DFT results

compound & symmetry & case & method & remark & result & experiment \\
\hline
rhombohedral LaAlO3 & R-3c & biaxially strained by +1.6% in the (0001) plane, cell otherwise fixed & optB88-vdW & - & E_strain 7.249 meV/atom; average in-plane stress (tensile positive) 6.698 GPa & - \\
WMoS4 & P-6m2 & - & PBE & - & calculated band-gap energy 0.8 eV & WMoS4 (alloy, P63/mmc): band gap = 1.4 eV (photoluminescence at ambient conditions) \\
ErMn2AlAs & I4mm & - & SevenNet-0 (machine-learned potential) & - & c44 31.50 GPa; polycrystalline Poisson's ratio ν (Hill average) 0.354 & - \\
MgSn2O3 & - & sheet & r2SCAN & - & electron affinity (EA) 2.5 eV & - \\
Ni3CoB4 & Pm & - & PET-OMat-S (machine-learned potential) & - & compression modulus 267 GPa & - \\
BaSrHf2O6 & P4/mmm & ordering with P4/mmm symmetry, 67% of pairs unlike & PBE & doubtful: it includes the strain energy of another functional's geometry & ΔE relative to the P4/mmm ordered structure (33% unlike pairs) 1.686 meV/atom & - \\
GeSi2C2Sn & P3m1 & +1.2% biaxial strain in the (0001) plane & PET-MAD-S 1.6 (machine-learned potential) & - & E_strain 3.163 meV/atom; average in-plane stress (tensile positive) 2.686 GPa & - \\
InF3 & R-3c & - & PET-MAD-S 1.6 (machine-learned potential) & - & lowest zone-center optical phonon frequency (negative if imaginary) 118.5 1/cm & - \\
PbCdBr4 & - & sheet, +1% biaxial strain in its plane & PBE & - & effective mass of electrons 0.54 m_e & - \\
La2ScGaO6 & P4/mmm & - & r2SCAN & - & effective mass of electrons 0.62 m_e & - \\
ZrWMo2N4 & P2/m & -1% biaxial strain in the (010) plane & PBE & - & density of electronic states g(E) within roughly 0.2 eV on either side of the Fermi level 0.453 states/eV per atom; E_strain 4.103 meV/atom; average in-plane stress (tensile positive) -6.356 GPa & - \\
Al2B2N3As & Pmm2 & - & LDA & - & effective mass of electrons 0.32 m_e & - \\
NiZnSn2 & P-3m1 & biaxially strained by -3% in the (0001) plane, cell otherwise fixed & PBE & - & density of states at the Fermi level 0.393 states/eV per atom; mean carrier speed at the Fermi energy 8.822 10⁵ m/s; average in-plane stress (tensile positive) -6.312 GPa & - \\
SnWO5 & Pm & under uniaxial strain of +3.6% in the [001] direction & PBEsol & - & lattice parameter a 3.786 angstrom; b-axis lattice constant 3.794 angstrom; unit-cell edge length c 6.976 angstrom; ρ 6.473 g/cm^3; average nearest-neighbour interatomic distance 1.896 angstrom; minimum distance from O to its nearest neighbors 1.791 angstrom & - \\
CsLaMoO5 & P4/nmm & at 9 GPa & HSE06@PBE & - & calculated band-gap energy 4.9 eV & - \\
ZrSiO4 & I41/amd & +0.5% biaxial strain in the (100) plane & HSE06@PBE & - & calculated band-gap energy 6.8 eV & unstrained ZrSiO4 (I41/amd): band gap = 7.1 eV (estimate from synchrotron-excited luminescence spectra) \\